First-principles data

compound  symmetry  case  method  remark  top optical phonon [cm⁻¹]  lab value
tetragonal Sc2AgIn  P4/mmm, no. 123  1 GPa  LDA  doubtful; without LO-TO splitting  224  -
orthorhombic Mg2Zn2STe3  Pmm2, no. 25  [100] axis strained uniaxially by +3%  r2SCAN+D4  without LO-TO splitting  345  -
tetragonal Sc3Cu2Zn  P4/mmm, no. 123  -  PBEsol  without LO-TO splitting  234  -
orthorhombic IrPdO4  Cmmm, no. 65  -  SevenNet-0 (machine-learned potential)  without LO-TO splitting  660  -
tetragonal Zr2TiCu  P4/mmm, no. 123  +3% (100) biaxial strain  HSE06  without LO-TO splitting  224  -
Ga7AlN5As3  P3m1  -1.5% biaxial strain in the (0001) plane  PBEsol  without LO-TO splitting  607  -
tetragonal Hg4SSeTe2  I-42m, no. 121  [110] axis strained uniaxially by +1.2%  PBEsol  without LO-TO splitting  231  -
chalcopyrite LiInTe2  -  +2.4% (110) biaxial strain  r2SCAN  without LO-TO splitting  300  -
rhombohedral Ba6MgZnO8  R32, no. 155  -  r2SCAN  without LO-TO splitting  649  -
orthorhombic Ga5As4Bi  Imm2, no. 44  -  r2SCAN  without LO-TO splitting  261  -
MgCrTeO6  P312  -  HSE06  without LO-TO splitting  718  -
cubic Ge3N4  I-43d, no. 220  -  r2SCAN  without LO-TO splitting  857  Ge3N4 (Fd-3m): highest zone-centre phonon = 854 cm⁻¹ (polycrystal, Raman)
tetragonal MgRh2NiC  P4/mmm, no. 123  -2.4% (110) biaxial strain, out-of-plane dimension fixed  r2SCAN  without LO-TO splitting  633  -
Sc2Zr2FeRuCo2  I4mm  +1.2% biaxial strain in the (001) plane  PET-OMat-S (machine-learned potential)  without LO-TO splitting  300  -
rhombohedral In3Ga2P3As2  R3m, no. 160  -  MACE-MPA-0 (machine-learned potential)  without LO-TO splitting  341  -
half-Heusler MgCuSb  F-43m  -  r2SCAN  without LO-TO splitting  214  -
beta-MgAgSb  -  +2.25% (100) biaxial strain, out-of-plane dimension fixed  HSE06  without LO-TO splitting  186  -
monoclinic Rb2NaInBr4  P2/m, no. 10  -  r2SCAN  without LO-TO splitting  124  -
rhombohedral ordered Na0.8Li0.2I  R-3m, no. 166  -  MACE-MPA-0 (machine-learned potential)  without LO-TO splitting  264  -
trigonal ZnSc2GeO6  P-3m1, no. 164  -  MACE-MPA-0+D3(BJ) (machine-learned potential)  without LO-TO splitting  703  -
tetragonal MgCu2HfTe4  I-42m, no. 121  -3% (001) biaxial strain  r2SCAN  without LO-TO splitting  262  -
trigonal Hf4S3Se3Te2  P3m1, no. 156  -  r2SCAN+rVV10  without LO-TO splitting  301  -
tetragonal Pb3S2Se  I4/mmm, no. 139  1 GPa  PBEsol  without LO-TO splitting  190  -
tetragonal CaSc2Pd3  P4/mmm, no. 123  in the unit cell of CaSc2Ni3  r2SCAN  without LO-TO splitting  283  -
orthorhombic CsPH2  Imm2, no. 44  -  HSE06  without LO-TO splitting  2345  -
monoclinic CoPt2Ni  P2/m, no. 10  -  EAM (force field)  without LO-TO splitting  254  -
monoclinic InAu2Bi  Pm, no. 6  8 GPa  r2SCAN  without LO-TO splitting  140  -
CdCl2  P42/mnm  -  PBEsol  without LO-TO splitting  280  -
hexagonal PbO  P63/mmc, no. 194  in the unit cell of BaO  PET-OMat-S (machine-learned potential)  without LO-TO splitting  300  -
hexagonal TaNiGa  P-62m, no. 189  -  PBEsol  without LO-TO splitting  292  -
rhombohedral SrAuZnGa  R3m, no. 160  -  PBEsol  without LO-TO splitting  194  -
tetragonal CoSi2  I4/mcm, no. 140  3 GPa  PBEsol  without LO-TO splitting  448  -